Computed values

r2SCAN gives Co2C in No. 58 (uniaxially strained by -1.2% along [100]) a lattice parameter along the a axis of 4.267 angstrom, a unit cell dimension b of 4.346 angstrom, a lattice constant c of 2.860 angstrom, a theoretical density of 8.131 g/cm³, an average nearest-neighbor distance of 1.876 angstrom and a minimum first-shell coordination distance d_min of C of 1.876 angstrom. Experiment gives Co2C (Pnnm) a = 4.465 Å (powder, on the paper's own axes). Experiment gives unstrained Co2C (Pnnm) a density of 7.76 g/cm³.
HISS gives Zr2Cu2GaAl in P-6m2 (on the lattice of Zr2Pt2GaAl) an electronic DOS in a window of about ±0.2 eV centered on the Fermi energy of 0.576 states/eV per atom.
PET-OMat-S (machine-learned potential) gives Tl2Cu6SeS3 in Cm an incompressibility of 39 GPa.
HISS predicts that Zn3Cd2SeTe4 in No. 160 has a computed smallest valence-to-conduction band gap at the same k-point of 1.745 eV.